DFT results

r²SCAN gives B$_4$V$_3$ (#137) an average volume per atom of 8.4 A^3/atom. When B4V3 (Immm) is measured, the volume is 8.52 Å³/atom (diffraction). HSE predicts that AsHfNbO$_{10}$W (#3) (carriers: holes) has a smallest eigenvalue of the HSE06 hole effective mass tensor of 0.21 m₀, an assured m*$_{DOS}$,h (HSE06) of 3.52 m₀, a HSE06 hole complexity factor of 18.5, an assured N$_v$*K* for holes (HSE06) of 13.7 and a minimum vertical separation between the two highest valence bands near the VBM (HSE06) of 0.07 eV. r2SCAN+rVV10 predicts that In4As2Se9 (P31m) has a shear modulus G of 19 GPa and an E of 48 GPa. isotropic Eliashberg theory in r2SCAN gives Ca$_3$CdO (#221) (spin-orbit: if heavy) a r2SCAN superconducting transition temperature from isotropic Eliashberg theory including any spin-orbit correction of 0.0 K.